When Pt1 S7 Se1 Sn3 in R3m is calculated with PW91, the reciprocal of the direction-averaged inverse hole effective mass is 0.918 m₀. When PtPdSn8 in C222 (+2% uniaxial strain along [100]) is calculated with SCAN, the N(E) within ~0.2 eV of E_F is 0.309 states/eV per atom. We ran PBE on Co1 Ir1 Ru1 in Imm2 (-2.4% uniaxial strain along [001]) and found that its magnetic moment per atom is 0.3 μB/atom. When S2 Se1 Sn3 in P-3m1 (on the lattice of Pb3S2Se) is calculated with HSE06 (remark: doubtful: the step to a band edge, which was taken from another method's bands, may not hold here), the calculated bandgap is 0.0 eV. We ran r2SCAN on Ga1 In2 N4 Y1 in Pm and found that its conduction-band effective mass is 0.14 m₀. When ordered CdS₀.₂₅Se₀.₂₅Te₀.₅ in P3m1 (+1% uniaxial strain along [0001]) is calculated with MACE-MPA-0 (machine-learned potential), the E_strain is 0.507 meV/atom and the uniaxial stress (tension positive) is 0.502 GPa. We ran PBEsol on Sb1 Te3 in R3m and found that its volume is 30 Å3/atom. We ran HSE06 on 1T-SnSe2 in P-3m1 and found that its calculated bandgap is 1.0 eV. In the lab, it shows a band gap of 1.0 eV (CdI2 type (C6), indirect). When rock-salt GeSe in Fm-3m is calculated with HSE06, the calculated minimum direct band gap is 0.197 eV. Experiment gives GeSe (Pnma) a smallest direct gap of 1.15 eV (single crystal, room-temperature absorption). We ran PBE on Co2 Pt1 Si6 in Immm and found that its volume is 14 Å3/atom. We ran HSE06 on ordered Cd₀.₅Zn₀.₅Se in P3m1 and found that its calculated bandgap is 1.7 eV. Measurements on Cd0.5Zn0.5Se (alloy, F-43m) find a band gap of 2.1 eV (experimental value quoted from Adachi's 2009 compilation). When L12 Pd₃Au in Pm-3m (+2% biaxial strain in the (110) plane) is calculated with RPBE, the N(E) within ~0.2 eV of E_F is 1.305 states/eV per atom. When B2 CoFe in Pm-3m is calculated with LDA, the magnetic moment per atom is 2.2 μB/atom. Measurements on it find a saturation moment per atom of 2.5 μB (ordered CsCl type, 298 K, atomically ordered, approximate value). We ran PBEsol on Ga2BP3 in Imm2 (at 20 GPa) and found that its reciprocal of the direction-averaged inverse hole effective mass is 0.253 m₀. We ran PBE on Li4 Nb3 Ti1 in Im-3m (-3% biaxial strain in the (111) plane) and found that its lowest zone-centre optic mode frequency (negative when imaginary) is 60.26 cm-1. We ran PBE on Cu6 S5 Te1 in P3m1 and found that its enthalpy of formation is -0.1 eV per atom. We ran LDA on ordered Cs₀.₂₅Rb₀.₇₅I₀.₅Br₀.₅ in I4/mmm and found that its elastic modulus C33 is 42.39 GPa, its elastic modulus C44 is 2.75 GPa, its ν_H is 0.319, its v_L (polycrystal) is 2.553 km/s, its shear sound speed (polycrystalline) is 1.315 km/s and its elastic-constant Debye temperature T_D is 124.8 K. We ran MACE-MPA-0 (machine-learned potential) on Ga1 In2 P1 Sb2 in Imm2 and found that its incompressibility is 49 GPa. We ran Stillinger-Weber (force field) on Zn3S2Se in P3m1 and found that its volume is 21 Å3/atom. We ran BLYP on alpha-Ge₃N₄ and found that its calculated minimum direct band gap is 2.062 eV. We ran LAK on Al1 Fe1 La2 O6 in P4/mmm (remark: doubtful) and found that its maximum site-projected spin moment is 2.479 Bohr magnetons. When Pd2InAs in Pmn21 is calculated with PET-OMAD-S (machine-learned potential), the incompressibility is 123 GPa. We ran PBE on Ca1 Li1 Mg2 in P4/mmm (+3.6% biaxial strain in the (001) plane, other dimensions held) and found that its nearest-neighbor distance averaged over all atoms is 3.212 angstrom, its distance from calcium to the closest atom in its first coordination shell is 3.526 angstrom and its longest Ca–neighbour distance in the first coordination sphere is 3.954 angstrom. We ran MACE-MPA-0 (machine-learned potential) on C2 Ta1 Zr1 in R-3m (-1% uniaxial strain along [0001]) and found that its E_strain is 1.861 meV/atom and its uniaxial stress (tension positive) is -4.960 GPa.